First-principles data

crystal & symmetry & system & experiment & theory & remark & result \\
\hline
CaLaNS & R3m & - & - & hybrid DFT (HSE06) & - & computed lowest direct band-gap energy E$_{dir}$ 2.971 eV \\
YScIn$_{2}$N$_{4}$ & No. 99 & +2% isotropic strain within the (001) plane & - & HISS & - & computed lowest direct band-gap energy E$_{dir}$ 2.361 eV; E$_{strain}$ 9.266 meV atom⁻¹; ⟨σ$_{∥}$⟩ (tension positive) 5.637 GPa \\
LiAgSc$_{2}$Se$_{3}$Te & No. 1 & - & - & DFT (PBEsol) & - & computed lowest direct band-gap energy E$_{dir}$ 1.970 eV \\
ordered AlP$_{0.5}$Sb$_{0.5}$ & No. 160 & +2.4% isotropic strain within the (0001) plane & - & DFT-LDA & - & computed lowest direct band-gap energy E$_{dir}$ 0.360 eV \\
BaSrAgBi & No. 216 & ε$_{biax}$ = +4.5% in the (111) plane, all other strains zero & - & HLE16 & - & computed lowest direct band-gap energy E$_{dir}$ 0.539 eV \\
CdGa$_{2}$Se$_{4}$ (cadmium selenogallate) & No. 111 & at the lattice parameters of ZnGa$_{2}$Se$_{4}$ & unstrained CdGa2Se4 (thiogallate, I-4): smallest direct gap = 2.32 eV (300 K, allowed transition, optical) & evGW0@r2SCAN & - & computed lowest direct band-gap energy E$_{dir}$ 2.521 eV \\
C2BiO3 & C2/m & - & - & DFT-LDA & - & computed lowest direct band-gap energy E$_{dir}$ 2.323 eV \\
CuPbAsO$_{4}$ & No. 2 & +0.75% isotropic strain within the (001) plane & - & DD-r2SCANH & doubtful: a label or description may not fit the structure that was computed & computed lowest direct band-gap energy E$_{dir}$ 4.208 eV \\
GaAl3BAs5 & R3m & -2.25% biaxial strain in the (0001) plane & - & DFT (r2SCAN) & - & computed lowest direct band-gap energy E$_{dir}$ 0.608 eV \\
CsNaZn$_{2}$P$_{2}$ & No. 164 & - & - & HSEsol & - & computed lowest direct band-gap energy E$_{dir}$ 1.472 eV \\
Li$_{3}$POSe$_{3}$ & No. 8 & - & - & hybrid DFT (HSE06) & - & computed lowest direct band-gap energy E$_{dir}$ 3.549 eV \\
InAl$_{2}$P$_{3}$ & No. 119 & +1% isotropic strain within the (001) plane & - & revTPSS & - & computed lowest direct band-gap energy E$_{dir}$ 1.817 eV \\
Cs$_{5}$H$_{3}$F$_{2}$ & No. 12 & +1.2% isotropic strain within the (001) plane & - & hybrid DFT (HSE06) & - & computed lowest direct band-gap energy E$_{dir}$ 3.905 eV \\
rock-salt gallium mononitride & - & -2% isotropic strain within the (111) plane & unstrained GaN (wurtzite, P63mc): band gap = 3.4 eV (at Γ) & DFT-LDA & - & computed lowest direct band-gap energy E$_{dir}$ 3.183 eV \\
moganite (SiO2) & C2/c & - & SiO2 (P42/mnm): optical gap = 8.75 eV (single crystal, 290 K, optical absorption threshold) & hybrid DFT (HSE06) & - & computed lowest direct band-gap energy E$_{dir}$ 7.959 eV \\
TlSbF$_{6}$ (thallium(I) hexafluoroantimonate) & No. 12 & -1% isotropic strain within the (001) plane & - & hybrid DFT (HSE06) & - & computed lowest direct band-gap energy E$_{dir}$ 5.549 eV \\